Simulation summary

Task: estimate the SevenNet-l3i5 (machine-learned potential) result for Na2O (I4_1/amd).
Answer: volume 16 Å³ per atom
Experimentally, Na2O (Fm-3m) has a volume of 14.25 Å³/atom (diffraction).

Q: What does LDA give for B2 MnNi (+1% biaxial strain in the (001) plane)?
A: The volume is 11 Å³ per atom.
Experiment gives unstrained MnNi (Pm-3m) a volume of 13.23 Å³/atom (diffraction).